* Sr4Mn2V2O9 (Fmmm): r2SCAN meta-GGA largest local magnetic moment (spin contribution) 3.970 Bohr magnetons
* LiCaCoF6 (Cc): r2SCAN meta-GGA largest local magnetic moment (spin contribution) 3.250 Bohr magnetons
* LiCrTiO4 (Imma): r2SCAN meta-GGA largest local magnetic moment (spin contribution) 2.820 Bohr magnetons
* NaCrO2 (C2/m): AM05+U largest local magnetic moment (spin contribution) 2.878 Bohr magnetons
* GdB6 (Pm-3m): DFT (PBEsol) largest local magnetic moment (spin contribution) 6.611 Bohr magnetons; vs experiment: ordered moment = 6.9 μB (for Gd, neutron diffraction)
* NaGdSSe (R3m), +3% biaxial strain in the (0001) plane: DFT (PBE) largest local magnetic moment (spin contribution) 6.925 Bohr magnetons
* MgCoO2 (Pmmm): DFT (PBE) largest local magnetic moment (spin contribution) 2.369 Bohr magnetons
* K14Ni2O9 (P1): PBE+U largest local magnetic moment (spin contribution) 1.790 Bohr magnetons
* α-quartz-type FePO4 (P3121), -0.5% biaxial strain in the (11-20) plane: DFT (PBEsol) (remark: not the ground state) largest local magnetic moment (spin contribution) 3.960 Bohr magnetons, strain energy 0.272 meV/atom, average in-plane normal stress (+ tensile, − compressive) -0.248 GPa; vs experiment: FePO4 (Pnma): ordered moment = 4.15 μB (for Fe, at 2 K, by neutron diffraction, on a powder)
* LaLuCr2O6 (Pmc21): PBE+U largest local magnetic moment (spin contribution) 2.880 Bohr magnetons
* MnFeF4 (Cmmm): RPBE largest local magnetic moment (spin contribution) 4.107 Bohr magnetons
* MnZnTe3O8 (C2): PBE+U largest local magnetic moment (spin contribution) 4.610 Bohr magnetons